Calculated properties

| Compound | Space group | Case | Method | Remark | ω_max(Γ) [1/cm] | experimental value |
|---|---|---|---|---|---|---|
| wurtzite InSb | P6₃mc, No. 186 | ε_biax = -0.5% in the (0001) plane | PET-OMAD-S+D3(BJ) (machine-learned potential) | without LO-TO splitting | 185 | unstrained InSb (zinc blende, F-43m): highest zone-centre phonon = 180 cm⁻¹ (Raman spectroscopy) |